[r²SCAN] ordered Ga0.8Al0.2P (R3m), under biaxial strain of +2.4% in the (0001) plane: unit-cell edge length a = 3.946 Å, lattice parameter c = 46.77 Å, ρ = 3.639 g/cm³, mean nearest-neighbour distance = 2.365 Å, shortest Al nearest-neighbour distance = 2.367 Å, maximum distance from Al to its first-shell neighbors = 2.397 Å
[HSE06] CoNi3Cu2 (P-3m1): calculated bandgap energy = 0.00 eV
[r²SCAN] zirconium lithium germanide ZrLiGe (I4/mmm): formation energy = -0.67 eV/atom
[HSE06] zirconium iron gallium carbide Zr2FeGaC (P4/mmm) (remark: not the ground state; without LO-TO splitting): highest phonon wavenumber at q = 0 (without LO–TO splitting) = 726 cm^-1
[PBEsol+DMFT] HfMnIr2Co2Ga2 (P-4m2): largest local d moment surviving at long times in the paramagnet = 3.422 μB, largest instantaneous d-shell magnetic moment = 3.609 μB
[rev-vdW-DF2] Pd4Te3SeCl8 (Cm): conduction-band effective mass = 0.73 m0
[r²SCAN] CsLuCl2Br2 (R3m) (remark: doubtful): conduction-band effective mass = 1.79 m0
[PET-OMat-S (machine-learned potential)] Pb2ZnSeTe2 (I4/mmm) (remark: without LO-TO splitting): highest phonon wavenumber at q = 0 (without LO–TO splitting) = 210 cm^-1
[GFN1-xTB (tight binding)] Pd7Pb (Fm-3m): average volume per atom = 16.4 Å3/atom
[PBEsol] Ta5WMo6 intermetallic (Immm): density of electronic states g(E) within roughly 0.4 eV on either side of the Fermi level = 0.598 states/eV per atom, isotropic shear modulus μ (Hill approximation) = 105.5 GPa, Hill-averaged Young's modulus = 278.5 GPa, Hill-averaged Poisson ratio = 0.319, polycrystalline P-wave velocity = 5.283 km/s, transverse elastic wave velocity in the polycrystal = 2.722 km/s
[WC] Ta2NbSbO10 (Cm) (remark: doubtful: it includes the strain energy of another functional's geometry): formation energy = -2.44 eV/atom
[HSE06] magnesium silver tin telluride MgAg2SnTe4 (C2): average volume per atom = 33.7 Å3/atom
[r²SCAN] Sb2S3, 2D form: calculated smallest direct gap = 1.765 eV
[PBEsol] ordered Cs0.5Rb1.5Cd2OSe2 (P1): hole effective mass mh* harmonically averaged over directions = 0.559 m0
[r²SCAN] Y2Pt intermetallic (Pnma): average volume per atom = 25.2 Å3/atom
[HSE12s] Rh5Cu2 intermetallic (Immm): density of electronic states g(E) within roughly 0.2 eV on either side of the Fermi level = 0.727 states/eV per atom
[HISS] C4F6 (R-3m): calculated bandgap energy = 8.51 eV
[PBEsol] Co7Ni2Cu intermetallic (P3m1), -2.4% [0001] uniaxial strain: density of electronic states g(E) within roughly 0.2 eV on either side of the Fermi level = 0.858 states/eV per atom, spin polarisation in the vicinity of the Fermi level = -62.11 %, maximum local spin moment = 1.588 μB, energy difference ΔE with respect to the unstrained lattice = 7.235 meV per atom, axial stress under uniaxial loading (tensile positive) = -9.325 GPa
[PET-OMat-S (machine-learned potential)] indium gold tin antimonide In5Au2SnSb (Imm2) (remark: doubtful: it relaxed to a cell whose proportions differ from the given one's by over 8%): incompressibility = 42 GPa
[PBEsol] La3Zr3Pd8 intermetallic (R3): formation energy = -0.68 eV/atom
[r²SCAN] CaZrTi2O7 (C2): average volume per atom = 14.1 Å3/atom
[SCAN+rVV10] RbNa2VO4 (I-42m): average volume per atom = 15.2 Å3/atom
[MACE-MPA-0 (machine-learned potential)] rubidium iron gallium fluoride RbFeGaF6 (P312), applied [0001]–[1-100] shear of +1.2%: energy difference ΔE with respect to the unstrained lattice = 0.090 meV per atom, τ = 0.136 GPa
[r²SCAN] K2ScAlF4Cl4 (I4/mmm): formation energy = -3.04 eV/atom
[HSE06+D3] He (Fm-3m), P = 4.5 GPa (remark: doubtful: two programs disagree under rVV10): unit-cell edge length a = 3.207 Å, mean nearest-neighbour distance = 2.268 Å, mean distance d_avg of the 12 nearest atoms from the He site = 2.268 Å
[HSE06] NbRuCoIr intermetallic (F-43m): calculated bandgap energy = 0.00 eV
[PET-OMat-S (machine-learned potential)] ordered Mg0.5Zn0.5La2Ag (R-3m): average volume per atom = 28.5 Å3/atom
[HSE06+D3] ordered Ti0.25Zr0.75SSe (P3m1), -0.5% [1-100] uniaxial strain: calculated smallest direct gap = 0.987 eV, energy difference ΔE with respect to the unstrained lattice = 0.276 meV per atom, axial stress under uniaxial loading (tensile positive) = -0.617 GPa
[PET-OMat-S (machine-learned potential)] yttrium copper sulfide Y2Cu2S (P-6m2): incompressibility = 78 GPa
[MVS] CrN (I4/mmm), +2% biaxial strain in the (110) plane: density of electronic states g(E) within roughly 0.4 eV on either side of the Fermi level = 0.199 states/eV per atom, maximum local spin moment = 2.723 μB [observed: unstrained CrN (orthorhombic antiferromagnetic, Pnma): ordered moment = 2.36 μB (for Cr, neutron diffraction)]
[PBEsol] α-Li6UO6: average electronic part of the relative permittivity = 3.211, n∞ (orientational average) = 1.792, birefringence (ne − no) = -0.067, lowest optical-branch frequency at the BZ center (negative for an imaginary mode) = 29.44 cm^-1
[r²SCAN] K2SnAs2 (Ibam), +1.6% uniaxial strain along [010] (remark: doubtful): conduction-band effective mass = 0.19 m0